Compound  Symmetry  System  Theory  Remark  Result  expt.
wurtzite OZn  -  -  hybrid DFT (HSE06)  -  theoretical band gap 2.51 eV  band gap = 3.2 eV (wurtzite)
SrGa2P2  P63/mmc  -  PET-OMAD-S (machine-learned potential)  -  average volume per atom 21.8 Å³/atom  -
paramontroseite VO2  Pnma  -  PBEsol+U  -  magnetic moment per atom 0.33 Bohr magnetons per atom  -
cubic Heusler GaMnNi2  -  -  HSE12s  -  near-Fermi-level density of states (DOS, window half-width ≈ 0.2 eV) 0.126 states/eV per atom; degree of spin polarisation around EF 65.42 %; max. atomic spin moment ms 4.252 Bohr magnetons  ordered moment = 3.05 μB (for Mn, 220 K, powder neutron diffraction)
BiInS3  #11  +1.6% biaxial strain in the (010) plane, other dimensions held  DFT (r2SCAN)  without LO-TO splitting  highest phonon wavenumber at q = 0 (without LO–TO splitting) 289 cm⁻¹  -
BaIn2O4  #227  -  DFT (PBEsol)  -  min. optical phonon freq. at Γ (imag. as negative) 95.53 cm⁻¹; mean clamped-ion dielectric constant 4.430; mean long-wavelength refractive index 2.105; birefringence Δn (ne − no) 0.000  -
CuPRu  #216  -  BLYP  -  elastic modulus C44 46.84 GPa; ν_VRH 0.361; longitudinal sound speed in the polycrystalline material 5.333 km s⁻¹; polycrystalline shear wave velocity 2.490 km s⁻¹; Debye temperature from elastic constants 341.2 K  -
GaGe3H12N  #160  -  DD-r²SCANH  -  theoretical Eg^dir 7.181 eV  -
cubic F6MnZr  -  -  DFT (r2SCAN)  without LO-TO splitting  highest phonon wavenumber at q = 0 (without LO–TO splitting) 640 cm⁻¹  -
Mo3Co  Cmmm  -  r²SCAN+rVV10  -  formation energy 0.15 eV atom⁻¹  -
RuCoAl  Cmcm  -1.6% biaxial strain in the (001) plane  DFT (r2SCAN)  -  average volume per atom 12.6 Å³/atom  -
O4SiTi  #216  -  DFT-LDA  -  electron effective mass m* 3.27 m_0  -
Li2O  Fm-3m  -  DFT (r2SCAN)  -  theoretical band gap 5.73 eV  band gap = 8.0 eV (single crystal)
BaCdO2  #166  -  PET-OMAD-S (machine-learned potential)  -  elastic modulus C44 35.99 GPa; ν_VRH 0.398; longitudinal sound speed in the polycrystalline material 4.124 km s⁻¹; polycrystalline shear wave velocity 1.696 km s⁻¹; Debye temperature from elastic constants 225.4 K  -
Pd2SrZr  #123  -  AM05  doubtful  average electron speed at the Fermi level 4.018 10⁵ m/s  -
La3As2Se  Immm  -  HISS  -  theoretical band gap 0.00 eV  -
Nb5Pt  Cmmm  -  hybrid DFT (HSE06)  -  formation energy -0.30 eV atom⁻¹  -
PbTe  #194  -1.6% uniaxial strain along [11-20]  hybrid DFT (HSE06)  -  theoretical band gap 0.44 eV  unstrained PbTe (rock salt, Fm-3m): band gap = 0.19 eV (4 K, earlier experiment)
stannite Cu2SiTe4Zn  -  at 1.5 GPa  PET-OMat-S (machine-learned potential)  without LO-TO splitting  highest phonon wavenumber at q = 0 (without LO–TO splitting) 352 cm⁻¹  -
Br6GeScTl  #149  -  GLLB-SC  -  directional harmonic mean hole mass ⟨1/mh*⟩⁻¹ 2.220 m_0  -
CuSnZr  #186  +1.5% biaxial strain in the (0001) plane, other dimensions held  DFT (r2SCAN)  -  theoretical band gap 0.00 eV  -
HfSe2Te2Ti  #10  -1% uniaxial strain along [010]  HSE06+D3(BJ)  -  average volume per atom 24.2 Å³/atom  -
AsCuMn  #129  -  DFT (PBEsol)  not the ground state  theoretical band gap 0.00 eV  -
B4TaTi  #47  1 + 1 superlattice  hybrid DFT (HSE06)  -  theoretical band gap 0.00 eV  -